Q: What does BEEF-vdW give for Al4 Cu2 Ir1 (Cmmm)?
A: The bulk modulus K is 132 GPa.

Task: estimate the PBEsol+DMFT result for Co1 Cu1 Ti4 (P4/mmm) (same cell size and shape as Ti4CoAg).
Answer: theoretical bandgap energy 0.00 eV

Q: What does PET-OMat-S (machine-learned potential) give for Mg1 Mn3 Te4 (P-43m) (remark: not the ground state)?
A: The longitudinal acoustic velocity (polycrystalline average) is 3.494 km/s, the transverse sound velocity vt of the polycrystalline aggregate is 1.619 km/s and the ΘD (elastic) is 169.3 K.

Q: What does evGW0@r2SCAN give for Li1 S3 Ta1 (Pnma) ((010) biaxial strain, ε = +1%)?
A: The theoretical bandgap energy is 1.65 eV.

Q: What does r2SCAN meta-GGA give for Cd1 Mo3 (Pm-3n)?
A: The DOS within ~0.2 eV of EF is 0.565 states/eV per atom.

Task: estimate the rev-vdW-DF2 result for Ge1 Sb4 Se7 (P-3m1).
Answer: softest optical mode frequency at q = 0 (negative if unstable) 18.63 1/cm

Task: estimate the HSE06 hybrid DFT result for Al2 Ga1 P3 (P3m1).
Answer: volume per atom 20.4 Å^3/atom

Task: estimate the DD-r2SCANH result for Pt1 S6 Sn2 (C2/m) (ε_biax = -1.5% in the (001) plane, all other strains zero).
Answer: theoretical lowest direct band-gap energy E_dir 2.510 eV

Experiment gives unstrained SeO2 (P42/mbc) a refractive index of 1.76 (at 589 nm).
Task: estimate the HSE06+D3 result for SeO2 (selenium(IV) oxide) (Pmc2_1) ((100) biaxial strain, ε = -1.5%).
Answer: strong-absorption onset (α = 10 μm⁻¹) 5.680 eV, reflectivity at 589 nm 10.15 %, refractive index at a wavelength of 589 nm 1.935, absorption index k at 589 nm 0.000, refractive index at a wavelength of 193 nm 2.460 and absorption index k at 193 nm 0.907

Task: estimate the HSE06 hybrid DFT result for InS (Pnnm) (+3.38% shear strain between [010] and [100]).
Answer: strong-absorption onset (α = 10 μm⁻¹) 2.609 eV, reflectivity at 589 nm 26.33 %, refractive index at a wavelength of 589 nm 3.108, absorption index k at 589 nm 0.000, refractive index at a wavelength of 193 nm 1.860 and absorption index k at 193 nm 2.030

As measured, U3O8 (C222) has a volume of 15.08 Å³/atom (diffraction).
Task: estimate the r2SCAN meta-GGA result for U3O8 (uranium(V,VI) oxide) (Cmmm) (initialized in the C222 phase).
Answer: volume per atom 15.3 Å^3/atom

Task: estimate the DFT (PBEsol) result for Hf4 Ni1 Ta5 (P4/mmm).
Answer: theoretical bandgap energy 0.00 eV

Task: estimate the EAM (force field) result for Ag8 Ni1 (I4/mmm) ((001) biaxial strain, ε = +1.5%).
Answer: volume per atom 16.7 Å^3/atom

Q: What does DFT-LDA give for Cs2FeF6 (P-3m1) (spins alternating (0001) planes)?
A: The net spin moment is 0.01 Bohr magnetons per atom.

Task: estimate the PET-OMAD-S (machine-learned potential) result for ScAuGa (P-6m2).
Answer: volume per atom 17.8 Å^3/atom

Q: What does r2SCAN meta-GGA give for Cd2 Ge1 La2 (Cmcm)?
A: The volume per atom is 28.4 Å^3/atom.